crystal	symmetry	theory	result	lab value
TaNbO2Cl4	Cm, No. 8	r²SCAN	electronic dielectric constant 4.93	-
Rb2KBiF6	C2/m, No. 12	HSE	electronic dielectric constant 2.08; wavenumber of the softest optical phonon -27 1/cm; phonon ω_max 438 1/cm	-
Cd2Cl3	C2/m, No. 12	r²SCAN	electronic dielectric constant 3.66	-
CsLiMoO4	R3, No. 146	r²SCAN	electronic dielectric constant 2.59	CsLiMoO4 (cubic, point group -43m, F-43m): electronic permittivity = 2.468 (single crystal, prism coupling with Sellmeier fit)
NaNdO2	I41/amd, No. 141	r²SCAN	electronic dielectric constant 3.66; frequency of the lowest-lying optic mode at the zone centre 78 1/cm; highest Γ-point phonon frequency including LO–TO splitting 570 1/cm; average frequency of the IR-active modes 121 1/cm	-
La4O2N2Se	R3m, No. 160	r²SCAN	electronic dielectric constant 6.50; frequency of the lowest-lying optic mode at the zone centre 54 1/cm; highest Γ-point phonon frequency including LO–TO splitting 495 1/cm	-
TlAsTe2	R-3m, No. 166	r²SCAN	electronic dielectric constant 30.98; frequency of the lowest-lying optic mode at the zone centre 24 1/cm; highest Γ-point phonon frequency including LO–TO splitting 172 1/cm	-
KCuSe	P63/mmc	r²SCAN	electronic dielectric constant 6.56; frequency of the lowest-lying optic mode at the zone centre 51 1/cm; highest Γ-point phonon frequency including LO–TO splitting 211 1/cm	-
Sc(CN2)F	C2/m	HSE	electronic dielectric constant 3.18; frequency of the lowest-lying optic mode at the zone centre 98 1/cm; highest Γ-point phonon frequency including LO–TO splitting 2295 1/cm	-
Sr(SCN)2	C2/m, No. 12	r²SCAN	electronic dielectric constant 3.19; frequency of the lowest-lying optic mode at the zone centre 76 1/cm; highest Γ-point phonon frequency including LO–TO splitting 2151 1/cm	-
natrotantite (Na2Ta4O11)	-	r²SCAN	electronic dielectric constant 4.77; frequency of the lowest-lying optic mode at the zone centre 58 1/cm; highest Γ-point phonon frequency including LO–TO splitting 897 1/cm; wavenumber of the lowest infrared-active vibration 65 1/cm; zero-frequency birefringence 2.09	-
Lu(BF4)F2	P-42m, No. 111	r²SCAN	electronic dielectric constant 1.98; frequency of the lowest-lying optic mode at the zone centre -46 1/cm; highest Γ-point phonon frequency including LO–TO splitting 1234 1/cm	-
Cs2BiReO6	P-1, No. 2	r²SCAN	electronic dielectric constant 3.00; frequency of the lowest-lying optic mode at the zone centre 12 1/cm; highest Γ-point phonon frequency including LO–TO splitting 996 1/cm	-
AgNbO3	Pmc21, No. 26	r²SCAN	electronic dielectric constant 6.03; frequency of the lowest-lying optic mode at the zone centre 64 1/cm; highest Γ-point phonon frequency including LO–TO splitting 858 1/cm; average frequency of the IR-active modes 135 1/cm	-
MgNiO3	R-3, No. 148	r²SCAN	electronic dielectric constant 7.26; frequency of the lowest-lying optic mode at the zone centre 280 1/cm; highest Γ-point phonon frequency including LO–TO splitting 700 1/cm	-
CsTlSn2Te4	I222, No. 23	r²SCAN	electronic dielectric constant 12.41	-